{"formula": "orthorhombic Li2B2S5", "sg": "Cmcm, #63", "xc": "DFT-r2SCAN", "cell volume per atom [Å^3/atom]": 19.8, "observed": "volume 19.45 Å³/atom (diffraction)"}
{"formula": "cubic ZnIn2S4", "sg": "Fd-3m", "xc": "DFT-PBE", "mass density [g/cm^3]": 4.53, "energy above the lowest-energy combination of other phases [meV/atom]": 17, "crystal binding energy relative to isolated atoms [eV atom⁻¹]": 3.19, "observed": "density 4.74 g/cm³ (spinel, prepared at 40 kbar and 670 K, quenched)"}
{"formula": "beta-BiF3", "xc": "DFT-r2SCAN", "mass density [g/cm^3]": 7.94, "crystal binding energy relative to isolated atoms [eV atom⁻¹]": 3.84, "observed": "BiF3 (phase not stated): density 8.3 g/cm³, cohesive energy 3.47 eV per atom (heats of formation)"}
{"formula": "monoclinic FeCoCl5", "sg": "C2/m, #12", "xc": "r²SCAN+U", "ΔHf [eV atom⁻¹]": -1.04}
{"formula": "tetragonal MnBaS2", "sg": "P4/nmm, #129", "case": "double counting: following, kelvin: 600", "xc": "PBEsol+DMFT at 600 K, paramagnetic", "paramagnetic DFT+DMFT gap [eV]": 1.5, "largest screened local moment along one axis from paramagnetic DMFT [Bohr magnetons]": 4.7, "largest equal-time local moment along one axis in DMFT [Bohr magnetons]": 4.70}
{"formula": "hexagonal Al3ZnNi2Sc3", "sg": "P-6, #174", "xc": "DFT-r2SCAN", "K0 [GPa]": 108}
{"formula": "hexagonal Fe5Ti2", "sg": "P6/mmm, #191", "case": "double counting: fixed, kelvin: 600", "xc": "PBEsol+DMFT at 600 K with a fixed double counting, paramagnetic", "DMFT-calculated electronic gap of the paramagnet [eV]": 0.0, "DMFT mass renormalization": 2.6, "γ per formula unit (DMFT) [mJ/(mol K²)]": 107.6, "largest screened local moment along one axis from paramagnetic DMFT [Bohr magnetons]": 1.3, "largest equal-time local moment along one axis in DMFT [Bohr magnetons]": 2.20}
{"formula": "tetragonal Mo2LuNaO8", "sg": "I-4, #82", "xc": "DFT-r2SCAN", "mass density [g/cm^3]": 5.85, "energy above the lowest-energy combination of other phases [meV/atom]": -20, "crystal binding energy relative to isolated atoms [eV atom⁻¹]": 5.88}
{"formula": "orthorhombic InCuK2P2", "sg": "Ibam, #72", "xc": "DFT-HSE06", "calculated VBM–CBM gap [eV]": 1.04}
{"formula": "Mg4CdS5", "sg": "I4/mmm", "xc": "DFT-r2SCAN", "electronic part of the relative permittivity at the r²SCAN level": 5.45}
{"formula": "orthorhombic PdO2", "sg": "Pnma, #62", "xc": "DFT-PBE", "shear elastic modulus [GPa]": 59, "Young's modulus [GPa]": 152}
{"formula": "cubic FeBiO3", "sg": "P213, #198", "xc": "r²SCAN+U", "net magnetization [μ_B/atom]": 0.00, "observed": "FeBiO3 (perovskite): saturation moment per atom 0.01 μB (in a saturating field, 5 K, weak ferromagnetism of canted antiferromagnet, epitaxial film, SQUID magnetometry)"}
{"formula": "tetragonal AlGd2Ge2", "sg": "P4/mbm, #127", "xc": "DFT-r2SCAN", "max. atomic moment [Bohr magnetons]": 7.13, "net magnetization [T]": 0.00, "magnitude of the spin polarisation P at the Fermi energy [%]": 0.0, "energetic preference for ferromagnetism over the lowest-lying alternative ordering [meV per magnetic atom]": -36.4}
{"formula": "tetragonal Os2K3O7", "sg": "I4/mmm, #139", "xc": "DFT-r2SCAN", "K0 [GPa]": 113}
{"formula": "Y4FeGa12", "sg": "Im-3m", "xc": "DFT-PBE", "cell volume per atom [Å^3/atom]": 18.8, "observed": "volume 18.48 Å³/atom (298 K, diffraction)"}
{"formula": "trigonal Ag2K5Se2Cl3", "sg": "P-3m1, #164", "xc": "rev-vdW-DF2", "mass density [g/cm^3]": 3.21, "energy above the lowest-energy combination of other phases [meV/atom]": 4}
{"formula": "tetragonal ReRuAlO6", "sg": "P42nm, #102", "xc": "r²SCAN, Reuss's bound at 300 K", "r2SCAN-calculated K_Reuss at room temperature [GPa]": 256}
{"formula": "CrOF", "sg": "Pmn21", "xc": "r²SCAN+U", "calculated VBM–CBM gap [eV]": 2.38}
{"formula": "tetragonal TiCaN2", "sg": "P4/nmm, #129", "xc": "DFT-HSE06", "calculated direct gap Eg^dir [eV]": 1.98, "mass density [g/cm^3]": 3.60}
{"formula": "orthorhombic CdRbBrCl2", "sg": "Cmmm, #65", "xc": "DFT-r2SCAN", "cell volume per atom [Å^3/atom]": 29.7}
{"formula": "tetragonal AuPd2Ni", "sg": "P4/mmm, #123", "xc": "DFT-r2SCAN", "cell volume per atom [Å^3/atom]": 14.7}
{"formula": "orthorhombic Fe4Mn2Cs3As6", "sg": "Fmmm, #69", "xc": "DFT-r2SCAN", "mass density [g/cm^3]": 5.18, "energy above the lowest-energy combination of other phases [meV/atom]": 5, "crystal binding energy relative to isolated atoms [eV atom⁻¹]": 3.45, "DOS at the Fermi level [per eV per atom]": 0.16}
{"formula": "monoclinic ReNbO6", "sg": "C2/m, #12", "xc": "DFT-r2SCAN", "net magnetization [μ_B/atom]": 0.00}
{"formula": "Lu2YO3F3", "sg": "P-3m1", "xc": "DFT-r2SCAN", "net magnetization [μ_B/atom]": 0.00}
{"formula": "monoclinic CsSb3F10", "sg": "C2/m, #12", "xc": "evGW0 from PBE", "smallest direct gap from eigenvalue self-consistent GW0 [eV]": 4.04}
{"formula": "monoclinic RhMnO3", "sg": "Cc, #9", "xc": "r²SCAN+U", "mass density [g/cm^3]": 6.55, "DOS at the Fermi level [per eV per atom]": 0.071}
{"formula": "rhombohedral BiNa2KF6", "sg": "R3, #146", "xc": "an optimally tuned hybrid (PBE-based)", "tuned short-range exact-exchange mixing parameter [%]": 42.8, "Wannier spread Ω of the orbital used for tuning [Å²]": 5.47}
{"formula": "cubic CaCsCl3", "xc": "G0W0 with spin-orbit coupling", "calculated VBM–CBM gap [eV]": 8.51}
{"formula": "orthorhombic VTi2O5", "sg": "Cmcm, #63", "xc": "r²SCAN+U", "ΔHf [eV atom⁻¹]": -3.02}
{"formula": "tetragonal V2H", "sg": "P4/nmm, #129", "xc": "DFT-PBE", "shear elastic modulus [GPa]": 51, "Young's modulus [GPa]": 140}
{"formula": "hexagonal Nb4Cs3S8", "sg": "P-6, #174", "xc": "DFT-r2SCAN", "net magnetization [μ_B/atom]": 0.00}
{"formula": "monoclinic CuLi4O2F3", "sg": "C2/m, #12", "xc": "r²SCAN+rVV10", "ΔHf [eV atom⁻¹]": -2.41}